Calculated properties

Within optB88-vdW, HgZn3S3Se in #156 is found to have a minimum optical phonon frequency ω_min at the Γ point (imaginary modes negative) of 27.58 cm⁻¹.
the aluminum bismuth oxide AlBiO3 in #148 (-1.2% equibiaxial strain in (0001)) was studied in r2SCAN+D4, where its minimum optical phonon frequency ω_min at the Γ point (imaginary modes negative) equals 111.0 cm⁻¹.
Within PET-MAD-S 1.6 (machine-learned potential), an ultrathin sheet of BiSb3Se2Te4 is found to have a minimum optical phonon frequency ω_min at the Γ point (imaginary modes negative) of 37.31 cm⁻¹.
the Fe-Co-Ag compound Fe2CoAg in #47 was studied in PET-OMat-S (machine-learned potential), where its minimum optical phonon frequency ω_min at the Γ point (imaginary modes negative) equals 126.2 cm⁻¹.
Within SevenNet-l3i5 (machine-learned potential), the Fe-Ru-Pt-Ni compound Fe3RuPtNi in #99 (remark: not the ground state) is found to have a minimum optical phonon frequency ω_min at the Γ point (imaginary modes negative) of 92.45 cm⁻¹.
galena (PbS) (uniaxial ε_[001] = +1.5%, ε⊥ = 0) was studied in DFT (PBEsol), where its minimum optical phonon frequency ω_min at the Γ point (imaginary modes negative) equals 38.36 cm⁻¹.
KAl4O6I in #191 was studied in MACE-MPA-0 (machine-learned potential), where its minimum optical phonon frequency ω_min at the Γ point (imaginary modes negative) equals -60.92 cm⁻¹.
1T-HfS2 in P-3m1 (-1% uniaxial strain along [1-100]) was studied in PBE+D3(BJ), where its minimum optical phonon frequency ω_min at the Γ point (imaginary modes negative) equals 150.2 cm⁻¹, its relative permittivity εr (electronic contribution, averaged over directions) equals 9.181 and its zero-frequency electronic refractive index (directional average) equals 3.030. Measurements on unstrained HfS2 (P-3m1) find an electronic permittivity of 6.2 (in the basal plane) and a refractive index of 2.49.
the tungsten germanide WGe2 in #139 was studied in PET-MAD-S 1.6 (machine-learned potential), where its minimum optical phonon frequency ω_min at the Γ point (imaginary modes negative) equals 168.1 cm⁻¹.
Ga2Se2Te in #166 was studied in DFT-LDA, where its minimum optical phonon frequency ω_min at the Γ point (imaginary modes negative) equals -30.04 cm⁻¹.
Within DFT (r2SCAN), the potassium niobium oxide KNbO3 in #99 (uniaxial ε_[110] = -2.25%, ε⊥ = 0) is found to have a minimum optical phonon frequency ω_min at the Γ point (imaginary modes negative) of 48.82 cm⁻¹, a relative permittivity εr (electronic contribution, averaged over directions) of 5.029 and a zero-frequency electronic refractive index (directional average) of 2.243. Experimentally, unstrained KNbO3 (Amm2) has an electronic permittivity of 4.69 and a refractive index of 2.33 (at 633 nm).
Within PET-OMat-S (machine-learned potential), HfTaSi8C10 in #8 is found to have a minimum optical phonon frequency ω_min at the Γ point (imaginary modes negative) of 122.6 cm⁻¹.
Within DFT (PBEsol), K3Cl2Br in I4/mmm is found to have a minimum optical phonon frequency ω_min at the Γ point (imaginary modes negative) of 39.61 cm⁻¹.
Within MACE-MPA-0 (machine-learned potential), the magnesium manganese titanium oxide MgMnTi4O8 in #216 is found to have a minimum optical phonon frequency ω_min at the Γ point (imaginary modes negative) of 103.2 cm⁻¹.
Within DFT (PBE), AgFeC2O6 in R-3 (-2% uniaxial strain along [0001]) (remark: not the ground state) is found to have a minimum optical phonon frequency ω_min at the Γ point (imaginary modes negative) of 97.60 cm⁻¹.
Within SevenNet-l3i5 (machine-learned potential), Ni2NCl in P42 is found to have a minimum optical phonon frequency ω_min at the Γ point (imaginary modes negative) of 59.21 cm⁻¹.